| Crystal | Space group | Case | measured | Method | Remark | Result |
|---|---|---|---|---|---|---|
| brownmillerite-type In2O5Sr2 | - | +2.4% equibiaxial strain in (100) | - | r2SCAN | - | maximum distance from In to its first-shell neighbors 2.233 Å; εzz (z normal to the (100) plane) -2.361 % |
| trigonal AlIn2N3 | P3m1 | - | - | HSE06 | - | theoretical minimum vertical band gap 1.413 eV |
| monoclinic Cu2TaW | Pm | - | - | r2SCAN | without LO-TO splitting | ω_max(Γ) 258 1/cm |
| Mg3Sc3Pt2 | P-62m | - | - | optB88-vdW | - | volume per atom 20.4 Å3/atom |
| trigonal BaCe2Se3 | P-3m1 | - | - | r2SCAN | doubtful | formation energy -2.16 eV per atom |
| orthorhombic Au8NbV | Cmmm | - | - | WC | - | net spin moment 0.10 Bohr magnetons per atom |
| orthorhombic CNNbRu | Amm2 | - | - | r2SCAN | - | formation energy -0.20 eV per atom |
| tetragonal CdK2O4Zr | I-4 | - | - | MACE-MPA-0 (machine-learned potential) | doubtful: it relaxed to a cell whose proportions differ from the given one's by over 8%; without LO-TO splitting | ω_max(Γ) 689 1/cm |
| tetragonal AsNb | I41md | -1% equibiaxial strain in (110) | unstrained AsNb (I41md): volume 17.39 Å³/atom (diffraction) | CHGNet 0.3.0 (machine-learned potential) | - | volume per atom 17.8 Å3/atom |
| rhombohedral AsCd4P2Rb | R-3m | (0001) in-plane biaxial strain of +1.5%, no out-of-plane cell relaxation | - | HSE06 | - | theoretical minimum vertical band gap 0.464 eV |
| 3R-MoS2 | R3m | - | - | DD-RSH-CAM | - | theoretical bandgap energy 1.45 eV |
| B1 OZn | - | uniaxial strain ε = -0.75% along [001] | unstrained OZn (rock salt, Fm-3m): density 6.91 g/cm³ | r2SCAN | - | density ρ 6.913 g/cm3; mean nearest-neighbor separation 2.123 Å; min. Zn–1NN distance 2.123 Å; maximum distance from Zn to its first-shell neighbors 2.146 Å; ⟨ε⊥⟩ 0.293 % |
| monoclinic NiO4W | P2/c | -0.75% equibiaxial strain in (010) | unstrained NiO4W (P2/c): volume 10.65 Å³/atom (diffraction) | MACE-MPA-0 (machine-learned potential) | not the ground state | volume per atom 11.2 Å3/atom |
| MgB2C2 | Pnnm | - | - | PET-OMAD-S (machine-learned potential) | - | formation energy -0.15 eV per atom |
| orthorhombic AsMgPSi | I212121 | - | - | PBEsol | - | formation energy -0.35 eV per atom |
| tetragonal Cl2CoO2Sr2 | I4/mmm | - | - | HSE06 | - | volume per atom 18.0 Å3/atom |
| tetragonal AlInP2 | P-4m2 | +1.5% equibiaxial strain in (110) | - | PBEsol | - | volume per atom 23.1 Å3/atom |
| cubic F6In2MgMn | Fm-3m | - | - | HSE06 | - | volume per atom 14.6 Å3/atom |
| trigonal ClF2Na3 | P-3m1 | - | - | SOGGA11 | - | formation energy -2.21 eV per atom |
| monoclinic Bi8PdRh3 | C2/m | - | - | PBEsol | - | compression modulus 61 GPa |
| Hf2Mo3VC6 | P3m1 | - | - | SG4 | - | formation energy -0.40 eV per atom |
| hexagonal AlB4Zn | P6/mmm | - | - | PBEsol | - | formation energy 0.08 eV per atom |
| α-quartz GeO2 | P3121 | -0.8% uniaxial strain along [1-100] | unstrained GeO2 (quartz, P3121): refractive index 1.735 | HSE06+BSE | - | refractive index at 589 nm including excitonic effects 1.846 |
| cubic NbO4Sn | P213 | - | - | r2SCAN | without LO-TO splitting | ω_max(Γ) 905 1/cm |
| ScAuAg | I4mm | - | - | PBEsol | - | compression modulus 121 GPa |
| Ba2Al7Si | P-4m2 | - | - | PBEsol | - | elastic constant C33 111.8 GPa; elastic constant C44 40.16 GPa; VRH Poisson's ratio 0.252; aggregate compressional wave velocity VP 5.300 km s⁻¹; shear sound speed (polycrystalline) 3.050 km s⁻¹; Debye temperature from elastic constants 356.7 K |
| Sr2Zn | I4/mcm | - | - | LDA (VWN) | - | D(E) averaged from about 0.2 eV below to about 0.2 eV above EF 1.055 states/eV per atom |
| hexagonal Al5Mg | P-62m | in the unit cell of MgGa5 | - | r2SCAN | doubtful | D(E) averaged from about 0.2 eV below to about 0.2 eV above EF 0.412 states/eV per atom |
| tetragonal PS4Sc4 | I4/m | - | - | PBEsol | - | volume per atom 19.1 Å3/atom |
| tetragonal BaGa2Si2Sr | P4mm | - | - | r2SCAN | - | D(E) averaged from about 0.2 eV below to about 0.2 eV above EF 0.347 states/eV per atom; Drude plasma energy ħω_p averaged over directions 4.971 eV; ωp (basal plane) 6.021 eV; ωp ∥ c 1.276 eV; orientation-averaged ρλ product 19.86 10⁻¹⁶ Ω m²; ρλ perpendicular to the c-axis 13.99 10⁻¹⁶ Ω m² |
| trigonal LiSTeY | P3m1 | - | - | HISS | - | volume per atom 26.5 Å3/atom |
| rhombohedral Cd4S3Te | R3m | - | - | vdW-DF2 | - | volume per atom 30.6 Å3/atom |